Formula & Symmetry & Functional & Result & experiment \\
\hline
Na$_2$Ga$_2$GeS$_6$ & Fdd2 & BEEF-vdW & unit-cell parameter a 12.704 Å; b-axis lattice constant 23.073 Å; unit-cell parameter c 7.416 Å & a = 12.405, b = 22.73, c = 7.274 Å (293 K, diffraction, on the paper's own axes) \\
TbInO$_3$ (terbium indate) & P6$_3$cm & r²SCAN+D4 & unit-cell parameter a 6.298 Å; unit-cell parameter c 12.256 Å & a = 6.319, c = 12.295 Å (hexagonal YMnO3 type) \\